Calculations on holes in defect chalcopyrite HgAl2Se4 in I-4 with r2SCAN + spin-orbit coupling yield a Seebeck coefficient S at T = 600 K and doping concentration 1e+18 cm⁻³ of 760 μV K⁻¹, a Seebeck coefficient S at T = 600 K and doping concentration 1e+19 cm⁻³ of 562 μV K⁻¹, a Seebeck coefficient S at T = 600 K and doping concentration 1e+20 cm⁻³ of 366 μV K⁻¹ and a Seebeck coefficient S at T = 600 K and doping concentration 1e+21 cm⁻³ of 183 μV K⁻¹. Calculations on Ag3PSe4 in Pmn21 with r2SCAN + spin-orbit coupling (remark: The undoped crystal's own electrons and holes change the coefficient by 10 μV/K or more up to 10¹⁹ per cm³ at 900 K, and the second set's often at heavier doping and lower temperature too. Those values hang on the gap, and on giving electrons and holes the same relaxation time. r2SCAN usually makes a gap too narrow. HSE06 gives these bands a gap of 1.40 eV) yield an intrinsic carrier density at 600 K of 1.4e+16 per cm³ and an intrinsic carrier density at 900 K of 4.3e+17 per cm³. Calculations on Sr2NCl in R-3m (at 300 K) with r2SCAN meta-GGA yield a median group velocity vg of the heat carriers in the direction of maximum thermal conductivity of 1.8 km s⁻¹ and a median lifetime of heat-carrying phonons along the direction of highest thermal conductivity of 5.5 ps. With r2SCAN + spin-orbit coupling, we obtain for holes in alpha-yttrium fluorosulfide in P4/nmm a Seebeck coefficient S at T = 900 K and doping concentration 1e+18 cm⁻³ of 746 μV K⁻¹, a Seebeck coefficient S at T = 900 K and doping concentration 1e+19 cm⁻³ of 549 μV K⁻¹, a Seebeck coefficient S at T = 900 K and doping concentration 1e+20 cm⁻³ of 354 μV K⁻¹ and a Seebeck coefficient S at T = 900 K and doping concentration 1e+21 cm⁻³ of 184 μV K⁻¹. With PBEsol + spin-orbit coupling, we obtain for BaPt2 in Fd-3m a superconducting transition temperature for μ* = 0.10 of 0.15 K and a superconducting transition temperature for μ* = 0.16 of 0.00 K. Calculations on ScGe3 in Cmcm with r2SCAN meta-GGA yield a superconducting transition temperature for μ* = 0.10 of 1.8 K and a superconducting transition temperature for μ* = 0.16 of 0.45 K. Calculations on electrons in Bi3O4F in P2/c with r2SCAN + spin-orbit coupling yield a Seebeck coefficient S at room temperature and doping concentration 1e+18 cm⁻³ of -434 μV K⁻¹, a Seebeck coefficient S at room temperature and doping concentration 1e+19 cm⁻³ of -241 μV K⁻¹, a Seebeck coefficient S at room temperature and doping concentration 1e+20 cm⁻³ of -92 μV K⁻¹ and a Seebeck coefficient S at room temperature and doping concentration 1e+21 cm⁻³ of -53 μV K⁻¹. With r2SCAN + spin-orbit coupling, we obtain for holes in Ag2HgSnSe2S2 in C2 (remark: The undoped crystal's own electrons and holes change the coefficient by 10 μV/K or more up to 10¹⁸ per cm³ at 300 K, up to 10¹⁹ at 600 K and up to 10²⁰ at 900 K, and the second set's often at heavier doping and lower temperature too. Those values, of which some even have their sign reversed, hang on the gap, and on giving electrons and holes the same relaxation time. r2SCAN usually makes a gap too narrow. HSE06 gives these bands a gap of 0.74 eV) a Seebeck coefficient S at T = 600 K and doping concentration 1e+18 cm⁻³ of -104 μV K⁻¹, a Seebeck coefficient S at T = 600 K and doping concentration 1e+19 cm⁻³ of 258 μV K⁻¹, a Seebeck coefficient S at T = 600 K and doping concentration 1e+20 cm⁻³ of 287 μV K⁻¹ and a Seebeck coefficient S at T = 600 K and doping concentration 1e+21 cm⁻³ of 131 μV K⁻¹. Calculations on ScPtZn in Cmcm with r2SCAN meta-GGA yield an average second-order on-site IFC of Sc atoms of 113 N/m, an average second-order on-site IFC of Pt atoms of 121 N/m and an average second-order on-site IFC of Zn atoms of 95 N/m. Measurements on La2CuSbS5 (Ima2) find a band gap of 2.06 eV. With r2SCAN meta-GGA, we obtain for La2CuSbS5 in Ima2 a calculated smallest direct gap of 1.84 eV and a calculated band-gap energy (incl. SOC) of 1.72 eV. With HSE06 + spin-orbit coupling, we obtain for electrons in bismuthinite (bismuth(III) sulfide) a Seebeck coefficient S at T = 900 K and doping concentration 1e+18 cm⁻³ of -599 μV K⁻¹, a Seebeck coefficient S at T = 900 K and doping concentration 1e+19 cm⁻³ of -402 μV K⁻¹, a Seebeck coefficient S at T = 900 K and doping concentration 1e+20 cm⁻³ of -209 μV K⁻¹ and a Seebeck coefficient S at T = 900 K and doping concentration 1e+21 cm⁻³ of -67 μV K⁻¹. Calculations on sodalite-type Li4Ga3Si3O12Cl with r2SCAN meta-GGA yield an electron Fröhlich parameter αe of 2.20, an electron polaron binding energy Ep of 160 meV, a m*_pol (electron) of 0.79 m₀, a Fröhlich electron-phonon coupling parameter for holes of 9.85 and an average LO phonon energy of 71 meV. Calculations on SrCaMnTe3 in Cmcm with r2SCAN+rVV10 and PBEsol+U yield an ε(0) of 12.8. With r2SCAN + spin-orbit coupling, we obtain for palladium pyrophosphate in C2/c (remark: The undoped crystal's own electrons and holes change the coefficient by 10 μV/K or more up to 10¹⁹ per cm³ at 900 K, and the second set's often at heavier doping and lower temperature too. Those values, of which some even have their sign reversed, hang on the gap, and on giving electrons and holes the same relaxation time. r2SCAN usually makes a gap too narrow. HSE06 gives these bands a gap of 2.85 eV; The holes are so heavy that they may hop rather than move in bands, which the calculation assumes) an electrical conductivity per relaxation time σ/τ of the undoped material in its most conductive direction at 600 K of 0.00044 ×10¹⁸ per Ω m s, an electrical conductivity per relaxation time σ/τ of the undoped material in its most conductive direction at 900 K of 0.025 ×10¹⁸ per Ω m s, an undoped electrical conductivity over relaxation time along the second principal axis at 600 K of 0.00022 ×10¹⁸ per Ω m s, an undoped electrical conductivity over relaxation time along the second principal axis at 900 K of 0.012 ×10¹⁸ per Ω m s, a smallest principal value of intrinsic σ/τ at 600 K of 0.00015 ×10¹⁸ per Ω m s and a smallest principal value of intrinsic σ/τ at 900 K of 0.0076 ×10¹⁸ per Ω m s. With r2SCAN meta-GGA, we obtain for 2H-gallium(II) sulfide a dimensionless Fröhlich hole–LO-phonon coupling strength of 0.74 and an electron Fröhlich coupling constant of 0.64. With r2SCAN meta-GGA, we obtain for pyrite-type gold diantimonide a superconducting transition temperature for μ* = 0.10 of 0.31 K and a superconducting transition temperature for μ* = 0.16 of 0.00 K.